## CdZnS2 (Cm)
DFT-PBEsol results
cell volume per atom: 22 Å3/atom

## TaNbSb2 (Imm2)
PW91 results
cell volume per atom: 22 Å3/atom

## Ta2O5 (No. 65), -0.5% equibiaxial strain in (100)
DFT-r2SCAN results
lattice parameter along the a axis: 3.858 angstrom
b-axis lattice constant: 12.99 angstrom
lattice parameter c: 3.845 angstrom
mass density: 7.614 g cm⁻³
⟨d_NN⟩: 1.933 angstrom
minimum distance from O to its nearest neighbors: 1.899 angstrom
measured: unstrained Ta2O5 (orthorhombic): density 8.02 g/cm³ (theoretical density)

## Fe3Ti (No. 123)
DFT-PBE results
remark: doubtful
net magnetic moment μ: 1.3 μB per atom

## SnBiSbTe4, sheet
DFT-r2SCAN results
lowest optical phonon frequency at Γ (imaginary shown as negative): 27.77 cm⁻¹

## AuCu4In3 (P-6m2), at 5 GPa
DFT-r2SCAN results
remark: doubtful
density of states within about 0.2 eV of the Fermi energy: 0.350 states/eV per atom

## Al2InNP2 (No. 156), in the GaAl2NP2 lattice
PBE0 results
remark: doubtful: the run may have ended in a false, metastable or unconverged electronic or spin state
computed band gap: 0.4 eV

## WTeO6 (No. 123)
DFT-PBEsol results
mass density: 6.180 g cm⁻³
⟨d_NN⟩: 1.897 angstrom
lattice parameter along the a axis: 3.799 angstrom
lattice parameter c: 7.585 angstrom
mean Te-site bond distance (CN = 6): 1.900 angstrom

## Ti (No. 191)
DFT-PBEsol results
cell volume per atom: 16 Å3/atom
measured: Ti (P63/mmc): volume 17.64 Å³/atom (diffraction)

## Al2ScInN4 (No. 156), ε_biax = +2% in the (10-10) plane, all other strains zero
DFT-r2SCAN results
electron band mass: 0.28 m0

## PbCaHf2O6 (P4/mmm)
DFT-PBE results
cell volume per atom: 14 Å3/atom

## Cd2Hg3ZnTe6 (P3m1), P3m1 order with 30% unlike pairs
Stillinger-Weber (force field) results
configurational energy relative to the ordered P3m1 structure containing 20% unlike pairs: 0.016 meV per atom

## L12 FeNi3, +1.2% equibiaxial strain in (001)
CHGNet 0.3.0 (machine-learned potential) results
strain-induced change in total energy: 0.904 meV per atom
avg. in-plane stress (+ = tension): 0.971 GPa

## inverse perovskite Ba3PbO (Pm-3m)
DFT (LDA) results
computed band gap: 0.0 eV

## C11b Ni2Ta
DFT-r2SCAN results
density of states within about 0.2 eV of the Fermi energy: 0.400 states/eV per atom
mean Fermi speed: 4.447 10⁵ m/s

## GaB5N3P3 (No. 156), at a pressure of 1.5 GPa
DFT (LDA) results
density of states within about 0.4 eV of the Fermi energy: 0.101 states/eV per atom